Within r2SCAN0, Li2GaAlO4 in No. 82 is found to have a calculated smallest direct gap of 7.148 eV.
Pb3MgS3Se in R3m was studied in optB88-vdW, where its calculated smallest direct gap equals 0.724 eV.
MgZn2S3 in No. 156 (-0.5% biaxial strain in the (0001) plane) was studied in DD-r2SCANH, where its calculated smallest direct gap equals 4.194 eV.
Within r2SCAN50, Sr2Nb2Se7 in No. 36 is found to have a calculated smallest direct gap of 2.264 eV.
GeS2 in No. 137 was studied in HSE06+D3(BJ), where its calculated smallest direct gap equals 2.556 eV.
Au2S in No. 224 (at 4 GPa) was studied in GGA-PBEsol, where its calculated smallest direct gap equals 1.736 eV.
Within r2SCAN0, zinc-blende AlP in F-43m (+3% biaxial strain in the (111) plane) is found to have a calculated smallest direct gap of 4.468 eV. When unstrained AlP (zincblende, F-43m) is measured, the smallest direct gap is 3.63 eV (at zone centre, extrapolated to 0 K).
Within rVV10, HfW2O8 in No. 164 (+0.8% biaxial strain in the (0001) plane) (remark: doubtful: it relaxed to a cell whose proportions differ from the given one's by over 8%) is found to have a calculated smallest direct gap of 3.703 eV.
KMgZnBO3Br2 in No. 146 was studied in HSE06 hybrid DFT, where its calculated smallest direct gap equals 5.560 eV.
Within LDA (VWN), fluorite CeO2 is found to have a calculated smallest direct gap of 2.007 eV. Experiment gives CeO2 (Fm-3m) a smallest direct gap of 3.37 eV (fluorite, powder, diffuse reflectance).
Ge3SeTe2 in No. 71 was studied in HSE06 hybrid DFT, where its calculated smallest direct gap equals 0.412 eV.
AlTe in R-3m (+0.75% biaxial strain in the (0001) plane) was studied in GW (G₀W₀@PBEsol), where its calculated smallest direct gap equals 2.226 eV.